Computed values

formula, symmetry, system, method, remark, result, experimental value
wurtzite zinc sulfide, -, -, PBEsol, without LO-TO splitting, highest-frequency Γ mode without LO–TO splitting 337 cm^-1, "ZnS (F-43m): highest zone-centre phonon 278 cm⁻¹ (at 16 K, by Raman scattering)"
GaCuNiSr, R3m, -, MACE-MPA-0 (machine-learned potential), -, mean atomic volume 21.0 Å³/atom, -
Ga2ZnAgBa, I-4m2, -, LDA, -, E_f -0.34 eV atom⁻¹, -
AgSr2LiO4, P4/mmm, -, HSE06, -, E_f -1.78 eV atom⁻¹, -
NaKCs2OI2, Immm, (001)-plane biaxial strain: +2.4%, r2SCAN, -, mean atomic volume 39.6 Å³/atom, -
C15 Pd2Sr, -, -, PBEsol, -, density of states N(E) averaged over approximately EF ± 0.2 eV 0.487 states/eV per atom; orientationally averaged unscreened plasma frequency 3.005 eV; direction-averaged resistivity scaling figure of merit (ρ0λ) 22.76 10⁻¹⁶ Ω m², -
GaFe3, Immm, uniaxial [010] strain of -1%, LDA (VWN), -, theoretical band gap Eg 0.00 eV, -
GaV3O6, R3, -, SOGGA, -, density of states N(E) averaged over approximately EF ± 0.2 eV 0.711 states/eV per atom; degree of spin polarisation around EF 97.62 %; largest atomic spin magnetic moment 1.872 Bohr magnetons, -
IrNb5, P2/m, -, LDA (VWN), -, density of states N(E) averaged over approximately EF ± 0.4 eV 0.795 states/eV per atom, -
Pb2AsI, R-3m, -, PET-OMAD-S (machine-learned potential), -, lowest zone-center optical phonon frequency (negative if imaginary) 45.98 cm^-1, -
LiCuAl2SeTe3, P1, -, CAM-B3LYP, -, theoretical band gap Eg 5.25 eV, -
V4Nb, R-3m, -, r2SCAN, -, volumetric mass density 6.921 g/cc; average nearest-neighbour interatomic distance 2.587 angstrom; lattice parameter along the a axis 4.293 angstrom; unit cell dimension c 13.38 angstrom; mean distance d_avg of the 8 nearest atoms from the Nb site 2.666 angstrom, -
GaYAg2Se4, I-4, -, HSE06, -, volumetric mass density 5.137 g/cc; average nearest-neighbour interatomic distance 2.526 angstrom; lattice parameter along the a axis 6.069 angstrom; unit cell dimension c 12.12 angstrom; mean distance d_avg of the 4 nearest atoms from the Y site 2.735 angstrom, -
AlGa4In2AsSb6, Cm, -, HLE17, -, theoretical band gap Eg 0.00 eV, -
Ag2MgGeO4, I-4, -, MACE-MPA-0 (machine-learned potential), without LO-TO splitting, highest-frequency Γ mode without LO–TO splitting 696 cm^-1, -
ordered SrSn0.25Si0.5Ge0.25O3, P1, -, MACE-MPA-0 (machine-learned potential), -, bulk modulus B0 56 GPa, -
MoVC, P31m, -, r2SCAN, -, mean atomic volume 11.6 Å³/atom, -
NbTiC2, R3m, cell parameters taken from TiCrC2, PBEsol, -, lowest zone-center optical phonon frequency (negative if imaginary) 269.6 cm^-1, -
NiPd2PtGe2, P-4m2, -, PBEsol, -, density of states N(E) averaged over approximately EF ± 0.2 eV 0.199 states/eV per atom; Hill shear modulus 45.75 GPa; E_VRH 126.8 GPa; second-order elastic constant C11 223.8 GPa; second-order elastic constant C12 166.1 GPa; second-order elastic constant C13 142.7 GPa, -
HfIn2Ga, I-4m2, on the lattice of HfIn2Al, r2SCAN, -, density of states N(E) averaged over approximately EF ± 0.2 eV 0.307 states/eV per atom; ⟨vF⟩ 7.412 10⁵ m/s, -
V2Nb, Fd-3m, -, optB88-vdW, -, density of states N(E) averaged over approximately EF ± 0.2 eV 1.468 states/eV per atom, -
AuMoSe4, P2/m, -, HSE03, -, mean atomic volume 23.3 Å³/atom, -
ordered Cd0.2Zn0.8Se, R3m, -, HSE06, -, mean atomic volume 24.3 Å³/atom, -
CaB2HfO6, R-3c, -, HSE06, without LO-TO splitting, highest-frequency Γ mode without LO–TO splitting 1273 cm^-1, -